DFT results

Crystal & Symmetry & Theory & Average volume per atom [Å³/atom] & lab value \\
\hline
Ir$_3$Pd$_3$Pt$_4$H$_2$ & R-3m, no. 166 & DFT-r2SCAN & 12.7 & - \\
AgScTe$_2$ & R-3m, no. 166 & r²SCAN+rVV10 & 26.4 & - \\
PbAlI$_5$ & I-4, no. 82 & r²SCAN+rVV10 & 41.4 & - \\
K2MoGe2 & R-3 & DFT-r2SCAN & 29.3 & - \\
barium pernitride (BaN$_2$) & I4/mmm, no. 139 & r²SCAN+rVV10 & 18.3 & BaN2 (C2/c): volume = 18.37 Å³/atom (295 K, diffraction) \\
SnBrF & Cmcm, no. 63 & optB86b-vdW & 25.2 & - \\
RaAcPtAu$_3$ & P3m1, no. 156 & DFT-r2SCAN & 27.8 & - \\
Hf2GeTeSe & R3m & r²SCAN+rVV10 & 24.2 & - \\
HfSn$_2$O$_4$ & P2$_1$/c, no. 14 & DFT-r2SCAN & 17.1 & - \\
Ge(NH$_2$)$_2$ & C2/c, no. 15 & r²SCAN+rVV10 & 9.4 & - \\
Ca$_3$SbAs & R-3, no. 148 & DFT-r2SCAN & 34.1 & - \\
NaTlTeO$_3$ & Iba2, no. 45 & r²SCAN+rVV10 & 17.3 & - \\